Calculations on Ba3ZrTi2O9 in Amm2 with PBE yield an a-axis lattice constant of 12.12 angstrom, a b lattice parameter of 5.907 angstrom, a c of 5.961 angstrom, a calculated density of 5.781 g cm⁻³, a ⟨d_NN⟩ of 2.115 angstrom and a shortest Ba–neighbor distance in the first coordination shell of 2.787 angstrom.
Calculations on Li2AgF3 (lithium silver fluoride) in #12 with PBE yield an a-axis lattice constant of 5.431 angstrom, a b lattice parameter of 9.439 angstrom, a c of 5.493 angstrom, a calculated density of 4.435 g cm⁻³, a ⟨d_NN⟩ of 2.068 angstrom and a cell angle beta (conventional cell) of 108.1 degrees.
Calculations on BaSrZrTiO6 in #216 with r2SCAN yield an a-axis lattice constant of 8.122 angstrom, a calculated density of 5.703 g cm⁻³ and a ⟨d_NN⟩ of 2.163 angstrom.
Calculations on rock-salt LaSe in Fm-3m (at 1.5 GPa) with PBE yield an a-axis lattice constant of 6.062 angstrom, a calculated density of 6.495 g cm⁻³, a ⟨d_NN⟩ of 3.031 angstrom, a shortest La–neighbor distance in the first coordination shell of 3.031 angstrom, a maximum distance from La to its first-shell neighbors of 3.031 angstrom and a relative volume change of -2.038 %. In experiments on LaSe (NaCl type, Fm-3m) at ambient pressure, a = 6.066 Å.
With PBEsol, we obtain for the Sm-Co-Al compound SmCo2Al3 in #191 (+0.5% biaxial strain parallel to (0001)) an a-axis lattice constant of 5.409 angstrom, a c of 3.757 angstrom, a calculated density of 6.091 g cm⁻³, a ⟨d_NN⟩ of 2.556 angstrom, a shortest Co–neighbor distance in the first coordination shell of 2.443 angstrom and a maximum distance from Co to its first-shell neighbors of 2.443 angstrom.
Calculations on MgZnSe2 (magnesium zinc selenide) in #156 (-0.8% biaxial strain parallel to (0001)) with PBEsol yield an a-axis lattice constant of 4.048 angstrom, a c of 6.748 angstrom, a calculated density of 4.293 g cm⁻³, a ⟨d_NN⟩ of 2.465 angstrom, a shortest Mg–neighbor distance in the first coordination shell of 2.519 angstrom and a maximum distance from Mg to its first-shell neighbors of 2.579 angstrom.
With PBE, we obtain for La2Y3LuO9 (lanthanum yttrium lutetium oxide) in #8 an a-axis lattice constant of 14.32 angstrom, a b lattice parameter of 3.583 angstrom, a c of 8.802 angstrom, a calculated density of 6.454 g cm⁻³, a ⟨d_NN⟩ of 2.286 angstrom and a cell angle beta (conventional cell) of 100.4 degrees.
Calculations on Tl3CeF6 in Fm-3m (at 1.5 GPa) with PBEsol yield an a-axis lattice constant of 9.524 angstrom, a calculated density of 6.668 g cm⁻³, a ⟨d_NN⟩ of 2.477 angstrom, a shortest Ce–neighbor distance in the first coordination shell of 2.211 angstrom, a maximum distance from Ce to its first-shell neighbors of 2.211 angstrom and a relative volume change of -4.154 %.
Calculations on In2PAs in #115 (+0.75% uniaxial strain parallel to [001]) with PBEsol yield an a-axis lattice constant of 4.223 angstrom, a c of 6.018 angstrom, a calculated density of 5.191 g cm⁻³, a ⟨d_NN⟩ of 2.579 angstrom, a shortest In–neighbor distance in the first coordination shell of 2.564 angstrom and a maximum distance from In to its first-shell neighbors of 2.622 angstrom.
Calculations on NaGdTe2 (sodium gadolinium telluride) in #227 with PBE+U yield an a-axis lattice constant of 12.77 angstrom.
With PBEsol, we obtain for HfZr3C4 (hafnium zirconium carbide) in #123 an a-axis lattice constant of 3.291 angstrom, a c of 9.311 angstrom, a calculated density of 8.235 g cm⁻³, a ⟨d_NN⟩ of 2.317 angstrom, a shortest C–neighbor distance in the first coordination shell of 2.309 angstrom and a maximum distance from C to its first-shell neighbors of 2.346 angstrom.
Calculations on Ba2TiMoO6 (barium titanium molybdenum oxide) in #123 with PBEsol yield an a-axis lattice constant of 3.978 angstrom, a c of 8.033 angstrom, a calculated density of 6.721 g cm⁻³ and a ⟨d_NN⟩ of 2.149 angstrom.
Calculations on Pb2SSe in P4/mmm (-1% uniaxial strain along [001]) with PBEsol yield an a-axis lattice constant of 4.253 angstrom, a c of 5.944 angstrom, a calculated density of 8.116 g cm⁻³, a ⟨d_NN⟩ of 2.972 angstrom, a shortest S–neighbor distance in the first coordination shell of 2.972 angstrom and a maximum distance from S to its first-shell neighbors of 3.007 angstrom.
Calculations on Bi5SbSe4Te5 in #8 (+2.4% biaxial strain parallel to (001)) with PBE+D3(BJ) yield an a-axis lattice constant of 22.65 angstrom, a b lattice parameter of 4.363 angstrom, a c of 10.79 angstrom, a calculated density of 7.443 g cm⁻³, a ⟨d_NN⟩ of 2.977 angstrom and a shortest Sb–neighbor distance in the first coordination shell of 2.994 angstrom.
Calculations on zircon-type ZrSiO4 with r2SCAN yield an a-axis lattice constant of 6.623 angstrom, a c of 5.996 angstrom, a calculated density of 4.629 g cm⁻³, a ⟨d_NN⟩ of 1.710 angstrom, a shortest O–neighbor distance in the first coordination shell of 1.625 angstrom and a maximum distance from O to its first-shell neighbors of 1.625 angstrom. As measured, it has a = 6.59, c = 5.94 Å (zircon) and a density of 4.6 g/cm³ (zircon, pycnometry).
With PBEsol, we obtain for Ca6N2PSb in #123 an a-axis lattice constant of 4.741 angstrom, a c of 9.480 angstrom, a calculated density of 3.283 g cm⁻³ and a ⟨d_NN⟩ of 2.555 angstrom.
Calculations on ScInAlGaN4 in #74 (-1.6% biaxial strain parallel to (010)) with PBEsol yield an a-axis lattice constant of 6.039 angstrom, a b lattice parameter of 6.284 angstrom, a c of 8.539 angstrom, a calculated density of 6.406 g cm⁻³, a ⟨d_NN⟩ of 2.100 angstrom and a shortest In–neighbor distance in the first coordination shell of 2.217 angstrom.
Calculations on the Li-Ag-Al compound LiAg2Al2 in #129 with PBEsol yield an a-axis lattice constant of 3.865 angstrom, a c of 12.36 angstrom, a calculated density of 4.976 g cm⁻³ and a ⟨d_NN⟩ of 2.652 angstrom.
With r2SCAN, we obtain for lithium hexafluoroarsenate(V) (LiAsF6) in #148 (+1.6% biaxial strain parallel to (0001)) (remark: doubtful: two programs disagree under PBEsol) an a-axis lattice constant of 4.966 angstrom. In experiments on unstrained LiAsF6 (R-3), a = 5.016, c = 13.028 Å (powder XRD).
With r2SCAN, we obtain for SrCu2O2 in I41/amd (-1% biaxial strain in the (110) plane) an a-axis lattice constant of 5.469 angstrom, a c of 9.744 angstrom, a calculated density of 5.625 g cm⁻³, a ⟨d_NN⟩ of 1.954 angstrom, a shortest O–neighbor distance in the first coordination shell of 1.835 angstrom and a maximum distance from O to its first-shell neighbors of 1.835 angstrom. Experiment gives unstrained SrCu2O2 (I41/amd) a = 5.469, c = 9.826 Å (powder) and a density of 5.54 g/cm³ (single crystal, X-ray density, X-ray diffraction).
With rev-vdW-DF2, we obtain for hexagonal GST-225 in #164 an a-axis lattice constant of 4.278 angstrom, a c of 17.11 angstrom, a calculated density of 6.285 g cm⁻³, a ⟨d_NN⟩ of 3.000 angstrom, a shortest Te–neighbor distance in the first coordination shell of 2.985 angstrom and a maximum distance from Te to its first-shell neighbors of 3.197 angstrom. As measured, it has a = 4.225, c = 17.239 Å (hexagonal) and a density of 6.35 g/cm³ (trigonal, single crystal, X-ray density).
With PBE+U, we obtain for SrPrMn2O6 (strontium praseodymium manganese oxide) in #31 an a-axis lattice constant of 7.768 angstrom, a b lattice parameter of 5.538 angstrom and a c of 5.545 angstrom.
With PBEsol, we obtain for MgZnO2 (magnesium zinc oxide) in #31 (+1% biaxial strain parallel to (001)) an a-axis lattice constant of 3.302 angstrom, a b lattice parameter of 5.663 angstrom, a c of 5.116 angstrom, a calculated density of 4.224 g cm⁻³, a ⟨d_NN⟩ of 1.977 angstrom and a shortest Zn–neighbor distance in the first coordination shell of 1.980 angstrom.
Calculations on Ga7P4As2Sb in Cm with PBEsol yield an a-axis lattice constant of 13.10 angstrom, a b lattice parameter of 3.956 angstrom, a c of 11.87 angstrom, a calculated density of 4.794 g cm⁻³, a ⟨d_NN⟩ of 2.384 angstrom and a cell angle beta (conventional cell) of 95.73 degrees.
Calculations on CrMnB8 (chromium manganese boride) in #12 (-1.2% uniaxial strain parallel to [100]) with PBE yield an a-axis lattice constant of 7.091 angstrom, a b lattice parameter of 2.904 angstrom, a c of 7.197 angstrom, a calculated density of 4.382 g cm⁻³, a ⟨d_NN⟩ of 1.784 angstrom and a shortest B–neighbor distance in the first coordination shell of 1.712 angstrom.
With PBEsol, we obtain for BaCaSn2O6 (barium calcium tin oxide) in #123 an a-axis lattice constant of 4.080 angstrom, a c of 8.149 angstrom, a calculated density of 6.253 g cm⁻³ and a ⟨d_NN⟩ of 2.194 angstrom.
With PBEsol, we obtain for WCrO4 (tungsten chromium oxide) in #113 (+1.5% biaxial strain parallel to (110)) an a-axis lattice constant of 4.711 angstrom, a c of 5.620 angstrom, a calculated density of 7.986 g cm⁻³, a ⟨d_NN⟩ of 1.926 angstrom, a shortest O–neighbor distance in the first coordination shell of 1.879 angstrom and a maximum distance from O to its first-shell neighbors of 2.074 angstrom.
With PBEsol, we obtain for TiTaGeSi3 in #5 (pressurized to 1.5 GPa) an a-axis lattice constant of 4.804 angstrom, a b lattice parameter of 8.292 angstrom, a c of 4.935 angstrom, a calculated density of 7.455 g cm⁻³, a ⟨d_NN⟩ of 2.549 angstrom and a shortest Ta–neighbor distance in the first coordination shell of 2.583 angstrom.
Calculations on Ag4CuAl5 in P-6m2 (-2.25% uniaxial strain along [0001]) with PBEsol yield an a-axis lattice constant of 2.922 angstrom, a c of 21.04 angstrom, a calculated density of 6.725 g cm⁻³, a ⟨d_NN⟩ of 2.675 angstrom, a shortest Cu–neighbor distance in the first coordination shell of 2.525 angstrom and a maximum distance from Cu to its first-shell neighbors of 2.525 angstrom.
Calculations on CrMoN2 (chromium molybdenum nitride) in #164 (+2% biaxial strain parallel to (0001)) with PBEsol yield an a-axis lattice constant of 2.821 angstrom, a c of 5.297 angstrom, a calculated density of 8.003 g cm⁻³, a ⟨d_NN⟩ of 2.070 angstrom, a shortest Mo–neighbor distance in the first coordination shell of 2.161 angstrom and a maximum distance from Mo to its first-shell neighbors of 2.161 angstrom.
With PBEsol, we obtain for InGaAsSb in #25 an a-axis lattice constant of 4.286 angstrom, a b lattice parameter of 4.323 angstrom, a c of 6.130 angstrom, a calculated density of 5.574 g cm⁻³ and a ⟨d_NN⟩ of 2.582 angstrom.
Calculations on WMo3Te8 (tungsten molybdenum telluride) in #44 with rev-vdW-DF2 yield an a-axis lattice constant of 3.535 angstrom, a b lattice parameter of 28.13 angstrom, a c of 6.123 angstrom, a calculated density of 8.140 g cm⁻³, a ⟨d_NN⟩ of 2.732 angstrom and a shortest W–neighbor distance in the first coordination shell of 2.733 angstrom.